Simulation summary

Compound & Space group & Case & Functional & Result & experiment \\
\hline
Ir1 V7 & I4/mmm & - & r2SCAN & density 8.63 g cm⁻³; decomposition energy ΔEd (compound minus competing phases) -9 meV/atom; atomisation energy per atom 5.29 eV per atom; total DOS at the Fermi energy 0.89 per eV per atom & - \\
gadolinium molybdate & C2/c & - & HSE06 & calculated band gap 4.99 eV & - \\
Hg2 Ir3 Sc4 & R-3m & - & r2SCAN & shear elastic modulus 30 GPa; elastic modulus 83 GPa & - \\
Zn2SiSe4 & I-42m & - & HSE06 & calculated band gap 3.03 eV & - \\
Nb6 Si5 & Ccce & (010) surface plane, slab: large & learned potential, on a structure that it relaxed and DFT didn't & MLIP adsorption energy of H (MLIP-relaxed structure, no DFT relaxation) -0.32 eV & - \\
chalcopyrite InAlAs2 & I-42d & - & r2SCAN & density 4.76 g cm⁻³; decomposition energy ΔEd (compound minus competing phases) 2 meV/atom; atomisation energy per atom 3.44 eV per atom & - \\
Bi4 Ge5 O18 Pb1 & Pm & - & r2SCANh & formation energy per atom -1.51 eV per atom & - \\
Cu1 Nb4 S8 & F-43m & - & PBEsol & shear elastic modulus 30 GPa; elastic modulus 81 GPa & - \\
magnesium selenide & P63/mmc & - & HSE06 & calculated smallest direct gap 2.92 eV; calculated energy gap including spin-orbit interaction 2.89 eV & MgSe (zinc blende, F-43m): band gap = 4.05 eV (300 K) \\
Na2GaIO6 & P21/c & - & DD-r2SCANH with spin-orbit coupling & calculated band gap 4.03 eV & - \\
TmCu3I3Cl3 & P31m & - & r2SCAN & atomic volume 29.6 Å3/atom & - \\
F6 Ga1 Y1 & R-3 & (11-20) surface plane & r2SCAN+rVV10 & surface formation energy 0.93 J m-2 & - \\
Cr2 Mo2 O12 W1 & Pbcn & - & r2SCAN & shear elastic modulus 35 GPa; elastic modulus 84 GPa & - \\
As1 Mo3 & I-42m & - & r2SCAN & net magnetic moment μ 0.00 μ_B/atom & - \\
Zr3Au4Sn4 & P-43m & - & HSE06 & calculated smallest direct gap 0.97 eV; calculated energy gap including spin-orbit interaction 0.65 eV & - \\
Gd2Zr2O7 & Fd-3m & (211) surface & r2SCAN & surface formation energy 1.56 J m-2 & - \\
NdCuS2 & P21/c & - & r2SCAN & formation energy per atom -1.61 eV per atom & - \\
In1 Pd1 & Pm-3m & (111) surface plane & LDA & surface formation energy 1.20 J m-2 & - \\
Bi1 Cu16 I1 Si7 Te31 Zn8 & Cm & (001) surface plane & r2SCAN & surface formation energy 0.33 J m-2 & - \\
Ga7 O48 Pd2 Sc23 & P1 & - & HSE06 & formation energy per atom -3.11 eV per atom & - \\
Ba2 Ga1 P1 Pd1 Si1 & Pmm2 & - & r2SCAN+rVV10 & atomic volume 25.2 Å3/atom & - \\
Al8 Ca1 Fe2 Si2 & Cmcm & - & r2SCAN & density 3.66 g cm⁻³; decomposition energy ΔEd (compound minus competing phases) 50 meV/atom; atomisation energy per atom 4.03 eV per atom; total DOS at the Fermi energy 0.20 per eV per atom & - \\
Ca3 Ge1 Na1 Se3 & I-43m & - & HSE06 & calculated band gap 2.14 eV & - \\
Cd1 Mg3 Te4 & Pmn21 & - & HSE06+D3 & calculated band gap 3.05 eV & Cd1 Mg3 Te4 (alloy, F-43m): band gap = 2.8 eV (film) \\